DFT results

- HfMnCoRh in F-43m: PET-OMat-S (machine-learned potential) formation energy from the elements -0.42 eV/atom
- KTlH2I4 in I422: PET-MAD-S 1.6 (machine-learned potential) lowest zone-center optical phonon frequency (negative if imaginary) 21.95 cm^-1
- MgZn6S7 in R3m: PET-OMat-S (machine-learned potential) volume per atom 20.6 Å³/atom
- Mg3CdSTe3 in R3m: PBEsol+D3(BJ) elastic stiffness coefficient c33 56.32 GPa, elastic stiffness coefficient c44 9.79 GPa, isotropic Poisson ratio (VRH) 0.379, polycrystalline longitudinal elastic wave velocity vl 3.748 km/s, transverse wave speed cT in a polycrystalline solid 1.653 km/s, Debye temperature derived from elastic moduli 178.7 K
- Sc2AlN3 in P21/m: PET-OMAD-S (machine-learned potential) Hill-averaged shear modulus GH 152.8 GPa, VRH Young's modulus 370.6 GPa, isotropic Poisson ratio (VRH) 0.213, polycrystalline longitudinal elastic wave velocity vl 9.865 km/s, transverse wave speed cT in a polycrystalline solid 5.960 km/s, Debye temperature derived from elastic moduli 903.8 K
- LaPdAuZn in R3m, on the lattice of LaPdCuZn: PBEsol (remark: without LO-TO splitting) highest phonon wavenumber at q = 0 (without LO–TO splitting) 215 cm^-1
- InAl3As4 in Pmm2, on the lattice of InAl3P4: PBEsol (remark: doubtful) average high-frequency dielectric constant 9.824, directionally averaged long-wavelength refractive index 3.134
- Ag2CuSbSe4 in I-42m: PBEsol volume per atom 25.0 Å³/atom
- TiCu2Al2 in I4/mmm: r²SCAN+rVV10 volume per atom 13.9 Å³/atom
- hexagonal-diamond Ge, (11-20) in-plane biaxial strain of -1.2%: GFN1-xTB (tight binding) E(ε) − E(0) 2.728 meV atom⁻¹, average in-plane stress (tensile positive) -1.441 GPa
- Al5As3Bi2 in R3m: HSE06 calculated E_gap 0.54 eV
- ZrNi6Al in P4/mmm, external pressure of 16 GPa: AM05 D(E) averaged from about 0.2 eV below to about 0.2 eV above EF 0.678 states/eV per atom
- ScPtNiSn in F-43m: MS2 D(E) averaged from about 0.2 eV below to about 0.2 eV above EF 0.551 states/eV per atom, ⟨vF⟩ 4.812 10⁵ m/s
- FrInO2 in I-42d, +1% uniaxial strain along [100]: PBEsol (remark: without LO-TO splitting) highest phonon wavenumber at q = 0 (without LO–TO splitting) 655 cm^-1
- CsRbHOCl in P1, (001) in-plane biaxial strain of -0.75%: MACE-MPA-0 (machine-learned potential) volume per atom 28.5 Å³/atom
- FeCuN in P4/nmm, external pressure of 4 GPa: PBEsol+DMFT calculated E_gap 0.00 eV
- BaSnF4 in P4/mmm: r²SCAN formation energy from the elements -3.19 eV/atom
- WAl in P4/nmm: LDA (remark: without LO-TO splitting) highest phonon wavenumber at q = 0 (without LO–TO splitting) 369 cm^-1
- BSe in Fmm2: PBEsol+D3(BJ) calculated E_gap 1.64 eV
- BaAgAuSiSe4 in C2: HSE06 ρ 5.939 g/cm^3, nearest-neighbor distance averaged over all atoms 2.479 Å, a-axis length 10.05 Å, length of lattice vector b 8.390 Å, c lattice constant 6.809 Å, angle β between the conventional lattice vectors a and c 130.1 degrees
- AgAuAs2O4 in Pm: LDA (remark: doubtful) orientationally averaged effective hole mass (harmonic average) 0.558 m_e
- Z-phase NbCrN, uniaxial strain ε = +1% along [001]: r²SCAN+SOC volume per atom 11.2 Å³/atom [lab value: unstrained NbCrN (P4/nmm): volume = 11.36 Å³/atom (diffraction)]
- BaSrMg in Imma: r²SCAN D(E) averaged from about 0.2 eV below to about 0.2 eV above EF 1.297 states/eV per atom, polarization-averaged intraband plasma energy 2.509 eV, (ρλ)_avg over directions 25.19 10⁻¹⁶ Ω m²
- Ba2BeN2 in I4/mmm, +1.5% uniaxial strain along [100], other dimensions held: r²SCAN E(ε) − E(0) 1.450 meV atom⁻¹, axial stress under uniaxial loading (tensile positive) 1.498 GPa